First-principles data

At the DFT (LDA) level, WC-type MoN in P-6m2 shows a volume of 10 Å³/atom. In the lab, MoN (P63mc) shows a volume of 10.01 Å³/atom (diffraction).
According to DFT-r2SCAN, ordered Ca4Sn0.5Ge0.5P in I4/mmm (under 1 GPa) has a volume of 29 Å³/atom.
At the SevenNet-0 (machine-learned potential) level, RbK2ReO4 in I-4 (-1.6% (001) biaxial strain) shows a volume of 21 Å³/atom.
At the PET-OMat-S (machine-learned potential) level, MgPt2In in I4/mmm shows a volume of 17 Å³/atom.
According to DFT-r2SCAN, Mg4La in I4/m has a volume of 26 Å³/atom.
According to DFT-r2SCAN, RbRuF6 in R-3m has a volume of 16 Å³/atom.
At the DFT-r2SCAN level, La3Y2Si2O12 in C2/m shows a volume of 13 Å³/atom.
According to TPSS, ordered Sc0.5Al0.5N in R3m (under 12 GPa) has a volume of 12 Å³/atom.
At the DFT-PBEsol level, MoCu4 in I4/m shows a volume of 12 Å³/atom.
According to DFT-PBEsol, ordered YFe2Si1.5Ge0.5 in Amm2 (-1.2% (001) biaxial strain) has a volume of 15 Å³/atom.
According to MACE-MPA-0+D3(BJ) (machine-learned potential), C2HgN2S2 in P21/c has a volume of 19 Å³/atom. In experiments on C2HgN2S2 (C2/m), the volume is 20.12 Å³/atom (diffraction).
At the DFT-r2SCAN level, PtZnC4N4 in P42/mcm shows a volume of 19 Å³/atom.
According to PET-OMat-S (machine-learned potential), Ga4PAs3 in P3m1 has a volume of 23 Å³/atom.
According to PET-MAD-S 1.6 (machine-learned potential), BaCaAu2Zn2 in P-3m1 has a volume of 25 Å³/atom.
At the DFT-r2SCAN level, CdZn2O3 in P63mc shows a volume of 13 Å³/atom.
According to DFT-r2SCAN, SnGe4 in Imma has a volume of 25 Å³/atom.
At the r2SCAN+SOC level, Ca3Ag2Ge in P4/mmm shows a volume of 24 Å³/atom.
According to PET-OMAD-S (machine-learned potential), ordered Hf0.75Ti0.25N in Pmm2 has a volume of 11 Å³/atom.
At the r2SCAN+SOC level, In2BiSbSe4 in P2/m shows a volume of 27 Å³/atom.
According to PET-OMAD-S (machine-learned potential), Cd5Se3Te2 in R3m has a volume of 31 Å³/atom.
At the DFT-PBEsol level, RuP in Pnma shows a volume of 13 Å³/atom.
At the DFT-r2SCAN level, LiGeP in R3m shows a volume of 19 Å³/atom.
According to SCAN+rVV10, ordered Hg0.25Zn0.75Se0.5Te0.5 in R3m has a volume of 27 Å³/atom.
At the MACE-MPA-0+D3(BJ) (machine-learned potential) level, AlCl3 in R-3 (at 3 GPa) shows a volume of 20 Å³/atom. In the lab, AlCl3 (C2/m) at ambient pressure shows a volume of 22.09 Å³/atom (diffraction).
At the HISS+SOC level, Ag2ZnI4 in I-4 shows a volume of 36 Å³/atom.
According to DFT-r2SCAN, ScCo2Sn in Fm-3m has a volume of 15 Å³/atom. Experimentally, ScCo2Sn (Fm-3m) has a volume of 14.81 Å³/atom (diffraction).
At the PET-OMat-S (machine-learned potential) level, ordered Hg0.5Zn0.5Se0.75Te0.25 in P-4m2 shows a volume of 28 Å³/atom.
At the BEEF-vdW level, γ-InSe in R3m (-1% biaxial strain in the (0001) plane) shows a volume of 33 Å³/atom.
According to MS-PBEl, NbRh3In2 in P4/mmm has a volume of 16 Å³/atom.
According to PET-OMat-S (machine-learned potential), ScSF in P4/nmm has a volume of 14 Å³/atom.
At the PET-OMAD-S (machine-learned potential) level, TaRu2Cu in Fm-3m shows a volume of 14 Å³/atom.
According to MS-B86bl, CaBr2 in Fm-3m has a volume of 32 Å³/atom. Experimentally, CaBr2 (Pnnm) has a volume of 32.74 Å³/atom (diffraction).